Calculated properties

| Formula | Space group | System | Method | Remark | Result | experiment |
|---|---|---|---|---|---|---|
| TiNi$_2$Al$_5$ | P2/m, no. 10 | aluminum-site gallium (Ga$_{Al}$) (site 3 of 4), 1 out of 20 | r²SCAN+rVV10 | - | density of states N(E) averaged over approximately E$_F$ ± 0.4 eV 0.551 states/eV per atom | - |
| TlAgMnSnBr6 | R3 | - | PET-OMat-S (machine-learned potential) | - | shear sound speed (polycrystalline) 1.080 km/s; elastic Debye temperature θ$_D$ 114.3 K | - |
| NbRu5Si4 | P4/mmm | (110) surface, 8.2 Å film | TASK | - | calculated energy gap 0.0 eV | - |
| InP | P42/mnm | (100) surface, 10.8 Å film | HSE12s | - | calculated energy gap 1.9 eV | bulk InP (phase not stated): band gap = 1.34 eV (direct, optical) |
| Ta$_3$W | P4/mmm, no. 123 | - | PET-MAD-S 1.6 (machine-learned potential) | - | V/N 17 A^3/atom | - |
| 1T-HfTe2 | P-3m1 | Se substituting for Te, 1 in 18 | PET-MAD-S 1.6 (machine-learned potential) | doubtful: it includes the strain energy of another functional's geometry | substitution energy E$_{sub}$ -0.8 eV | - |
| TiMnRhSn | F-43m | neutral Rh-on-Mn antisite, 32-atom cell | HSE | - | calculated largest E$_g$ near the Fermi energy 0.378 eV; calculated E$_{LUMO}$ − E$_{HOMO}$ 0.378 eV | - |
| D019 Ti$_3$In | P6$_3$/mmc, no. 194 | titanium-site bismuth (Bi$_{Ti}$), 1 out of 18 | DFT-LDA | doubtful: it includes the strain energy of another functional's geometry | substitution energy E$_{sub}$ 0.7 eV | - |
| Bi4SeS2 | C2/m | - | N12 | - | density of states N(E) averaged over approximately E$_F$ ± 0.4 eV 0.225 states/eV per atom | - |
| LaZn$_3$In | C2/m, no. 12 | zinc-site magnesium (Mg$_{Zn}$) (4-fold site), 1 out of 18 | vdW-DF2 | - | density of states N(E) averaged over approximately E$_F$ ± 0.4 eV 0.496 states/eV per atom | - |
| IrNi$_5$ | Cm, no. 8 | (0 1 0) surface plane, 7.6 Å slab | GGA-PBEsol | - | magnetic moment 0.7 μ_B/atom | - |
| Sn$_2$Si$_4$C$_5$Ge | P2, no. 3 | neutral carbon on the germanium site (C$_{Ge}$), 48-atom supercell, elemental reference states | TM | doubtful: it includes the strain energy of another functional's geometry | formation energy -1.6 eV | - |
| Rb$_3$K$_2$LiBi$_2$ | R$\bar{3}$m, no. 166 | - | GGA-PBEsol | - | bulk elastic modulus 12 GPa | - |
| Pb2SnS2Te | P-3m1 | - | r²SCAN | doubtful | electron band mass 0.14 m₀ | - |
| monoclinic Cu$_2$SnS$_3$ | - | - | r²SCAN | - | V/N 20 A^3/atom | volume = 20.06 Å³/atom (293 K, diffraction) |
| MgIn$_2$SnO$_6$ | R3, no. 146 | neutral interstitial xenon atom (Xe$_{i}$), 40-atom supercell, elemental reference states | HSE | doubtful: it includes the strain energy of another functional's geometry | formation energy 10.4 eV | - |